Calculated properties

Ag32MoY31 in Im-3m, No. 229
functional: r2SCAN
density: 6.93 g cm⁻³
energy above the convex hull of competing phases: 37 meV/atom
cohesive energy: 3.80 eV per atom
D(EF): 0.57 per eV per atom

(2 0 1) Au2CuBa3 surface in Pnma, No. 62
functional: r²SCAN+rVV10
specific surface energy: 0.56 J m⁻²

Zr2Zn in I4/mmm, (116) surface
functional: r2SCAN
E_vac − EF: 3.48 eV

CrB-type MoB
functional: r2SCAN
rigidity modulus: 207 GPa
tensile modulus: 513 GPa
observed: MoB (α, I41/amd): Young's modulus 345 GPa (298 K)

FeHf14ZrO32 in P1
functional: r2SCAN
bulk modulus B: 205 GPa

TmCu4Ge2 in P42/mnm
functional: RPBE
remark: +1.06 eV on another face
difference in adsorption energy (H minus OH) calculated with the RPBE functional: 0.77 eV

L12 Ni3Mn
functional: r²SCAN, from the Fermi surface
average Drude plasma frequency: 5.90 eV

VTa2Se6 in C2/m, No. 12
functional: r²SCAN+rVV10
total magnetic moment per atom: 0.00 μB/atom

TiPbTeO6 in P312, No. 149
functional: HSE06
calculated minimum direct energy gap: 2.79 eV

Sr2Al2SiO7 in P21
functional: HSE06
calculated band gap Eg: 6.00 eV
observed: Sr2Al2SiO7 (tetragonal, P-421m): optical gap 5.72 eV (powder, host absorption edge, undoped, diffuse reflectance)

Nb5ZrC4 in C2/m, No. 12
functional: LDA
density: 7.73 g cm⁻³
energy above the convex hull of competing phases: 77 meV/atom
D(EF): 0.44 per eV per atom

(0 0 1) Co2Si-type Sr2Ge surface
functional: the study of adsorption in HSE06+D4 (starting from r²SCAN's structures)
remark: at this coverage
adsorption energy of hydrogen from HSE06 with the D4 dispersion correction: -0.06 eV

CdAlSbTe in R3m, (10-14) surface
functional: r2SCAN
specific surface energy: 0.58 J m⁻²

Ga2MgGeN4 in I-42m, No. 121
functional: r2SCAN
density: 5.25 g cm⁻³
energy above the convex hull of competing phases: 23 meV/atom
cohesive energy: 4.45 eV per atom

SrCsH3 in Pm-3m, No. 221
functional: r2SCAN
bulk modulus B: 21 GPa

(3 1 0) Mn5Si surface in C2/m, No. 12
functional: r2SCAN
specific surface energy: 1.48 J m⁻²

CdHg2Se2S in Cm, No. 8
functional: r²SCAN+rVV10
calculated band gap Eg: 0.00 eV

In4Se3S2 in C2/m, No. 12
functional: r²SCAN+rVV10
average volume per atom: 28.0 A^3/atom

Cd8Te7S in F-43m, No. 216
functional: r2SCAN
rigidity modulus: 14 GPa
tensile modulus: 38 GPa

(0 1 0) ZnLa3Si3 surface in Cmcm, No. 63
functional: r2SCAN
remark: on (010), C next to La, H to La and Si
kinetic barrier to dissociative adsorption of CH4 gas with the r2SCAN meta-GGA: 0.598 eV
activation barrier Ea for CH4(ads) dissociation calculated with the r2SCAN functional: 0.78 eV
energy of the CH4 dissociation transition state with the r2SCAN functional: 0.60 eV
r2SCAN dissociative adsorption energy of CH4 (adjacent fragments): -0.09 eV

Ba2GeTe2Se2 in P2_1/m, No. 11
functional: r2SCAN
average volume per atom: 34.7 A^3/atom
observed: volume 33.13 Å³/atom (diffraction)

Zn15NiV16O48 in P1
functional: r²SCAN+U
density: 5.15 g cm⁻³
energy above the convex hull of competing phases: 19 meV/atom

Sc2Si2O7 in P-1, No. 2
functional: r2SCAN
total magnetic moment per atom: 0.00 μB/atom

Tm2BaO4 in Cmcm, No. 63, Fe atom occupying a Tm lattice site
functional: the study of a defect (r²SCAN, against HSE06's band edges)
E_f(defect) at EF = (EV + EC)/2 for the most favorable chemical potentials: 1.02 eV
formation energy of the defect on its preferred site (Fermi level at midgap, most favourable chemical potentials): 1.02 eV

Bi4Au3Nd3 in I-43d, No. 220
functional: G0W0 from r²SCAN
remark: 4f levels left out
calculated G₀W₀ quasiparticle band gap: 0.71 eV

AlPt3Ni12 in P4/mmm, No. 123, neutral Ni vacancy
functional: r2SCAN
ΔM_tot per vacancy: -0.41 μ_B

CrNiPr2Sr2O8 in Amm2, No. 38
functional: r²SCAN+rVV10
density: 6.41 g cm⁻³
energy above the convex hull of competing phases: 11 meV/atom

(0 1 0) Sn4RhSr surface in Cmcm, No. 63
functional: r2SCAN
remark: on (010), next to Sn and Sr
kinetic barrier to dissociative adsorption of H2 gas with the r2SCAN meta-GGA: 0.86 eV
activation barrier Ea for H2(ads) dissociation calculated with the r2SCAN functional: 0.97 eV
energy of the H2 dissociation transition state with the r2SCAN functional: 0.86 eV

Bi2TeO6 in Cmce, No. 64
functional: r2SCAN
density: 8.81 g cm⁻³
energy above the convex hull of competing phases: 8 meV/atom
cohesive energy: 3.91 eV per atom

Ir2SnSb in Pmc21
functional: r²SCAN+rVV10
average volume per atom: 18.8 A^3/atom

TiSb2 in I4/mcm, No. 140
functional: r2SCAN
average volume per atom: 21.7 A^3/atom
observed: volume 21.51 Å³/atom (293 K, diffraction)

NaVO2 in R-3m, (10-14) surface
functional: r2SCAN
ΔE_H* (r2SCAN): 0.22 eV
*OH adsorption energy ΔE from r2SCAN: -0.822 eV
r2SCAN adsorption energy of H relative to that of OH: 1.04 eV